At the r²SCAN+U+rVV10 level, monoclinic mercurous molybdate (Hg2MoO4) (P2/c, monoclinic) shows a density of 7.15 g/cm³ and an energy above competing phases of 54 meV/atom.
At the r2SCAN level, GaAl4Sb5O20 (I41md) shows a hole mass in the heaviest direction of 1.99 mₑ, a holes' distance to the next band at their edge of 0.32 eV, an electrons' least distance to the next band, among the states near their edge of 1.02 eV, a holes' least distance to the next band, among the states near their edge of 0.00 eV, a distance from the electrons' edge to the other spin's of 0.00 eV and a distance from the holes' edge to the other spin's of 0.00 eV.
According to r2SCAN, monoclinic LuCrSeS (Cm, monoclinic) has a hole mass in the heaviest direction of 2.67 mₑ, a holes' distance to the next band at their edge of 0.26 eV, an electrons' least distance to the next band, among the states near their edge of 0.70 eV and a holes' least distance to the next band, among the states near their edge of 0.23 eV.
According to HSE06, orthorhombic Li(NH3)I (Cmc21, orthorhombic) has a calculated band gap of 5.20 eV.
In experiments on Ba2ScSbO6 (Fm-3m), the band gap is 4.2 eV (powder, diffuse reflectance). According to HSE06, double perovskite Ba2ScSbO6 has a calculated least direct gap of 5.48 eV.
According to r²SCAN, from the optical spectrum, orthorhombic Na2LiAu (Cmme, orthorhombic) has a plasma energy of the free electrons of 5.48 eV.
At the G0W0 with the Bethe-Salpeter equation (from r²SCAN) level, cubic CsBeVO4 (F-43m, cubic) shows an energy of the lowest direct exciton by G0W0 and the Bethe-Salpeter equation of 3.93 eV and a calculated binding energy of the exciton that the optical gap counts of 2.18 eV.
According to r²SCAN+rVV10, averaged at 300 K, tetragonal Ba2OTe (P4/nmm, tetragonal) has a mean hole mass of 0.98 mₑ.
According to r2SCAN, Ta4Cu3 (P6/mmm) (no spin) has a density of 14.33 g/cm³, a cohesive energy of 6.20 eV/atom and a states at Fermi level of 0.68 per eV per atom.
According to r²SCAN+rVV10, SrS5O16 (P1) has a lowest optical vibration of 38 cm⁻¹, a highest vibration at Γ, with the longitudinal shift of 1514 cm⁻¹, a total width of the hyperbolic ranges of 516 cm⁻¹ and a lowest polar vibration of 41 cm⁻¹.
According to DD-RSH-CAM with spin-orbit coupling, monoclinic Ba3AsBr3 (P2/m, monoclinic) has a calculated excess of the least direct gap over the band gap by DD-RSH-CAM of 0.09 eV.
According to HSE06, NaI2O4F3 (C2/m) has a calculated least direct gap of 5.10 eV and a density of 4.02 g/cm³.
Experimentally, NaBO2 (R-3c) has a density of 2.464 g/cm³ (hexagonal). At the r2SCAN level, rhombohedral sodium metaborate (NaBO2) (R-3c, rhombohedral) shows a density of 2.54 g/cm³, an energy above competing phases of -27 meV/atom and a cohesive energy of 5.67 eV/atom.
According to r²SCAN+D4, rhombohedral (NO2)H3F4 (R3, rhombohedral) has a formation energy of -1.18 eV per atom.
According to r2SCAN, orthorhombic CaAuAl (Pnma, orthorhombic) has a net magnetic moment of 0.00 μB per atom.
At the r2SCAN level, tetragonal V2IrB2 (P4/mbm, tetragonal) (remark: the magnetic order is undecided) shows a largest atomic moment of 0.27 μB, a magnetisation of 0.15 T, a size of the spin polarisation at Fermi level of 62 % and a lead of parallel spins over the best other order of 1 meV per magnetic atom.
According to r²SCAN+rVV10, orthorhombic CsAuS (Cmcm, orthorhombic) has a density of 6.21 g/cm³, an energy above competing phases of -37 meV/atom and a cohesive energy of 3.45 eV/atom.
At the r2SCAN level, monoclinic Rb5As4 (C2/m, monoclinic) shows a volume of 36.1 Å³ per atom.
At the rev-vdW-DF2 level, orthorhombic ZnBe2Br6 (Pmm2, orthorhombic) shows a formation energy of -0.96 eV per atom.
At the r2SCAN level, orthorhombic ZrVP (Pnma, orthorhombic) shows a formation energy of -1.22 eV per atom.
At the r²SCAN+rVV10 level, Li3Ge4Br11 (P-1) shows a density of 3.98 g/cm³, an energy above competing phases of 23 meV/atom and a cohesive energy of 3.01 eV/atom.
According to r2SCAN, trigonal BaMg2P2 (P-3m1, trigonal) has a density of 3.28 g/cm³, an energy above competing phases of -118 meV/atom and a cohesive energy of 3.58 eV/atom.
At the r2SCAN level, tetragonal Pd2Cu2H (P4/mmm, tetragonal) shows a volume of 11.2 Å³ per atom.
At the r²SCAN+rVV10 level, trigonal Pb2SeI2 (P-3m1, trigonal) shows a density of 6.78 g/cm³, an energy above competing phases of 8 meV/atom and a cohesive energy of 3.06 eV/atom.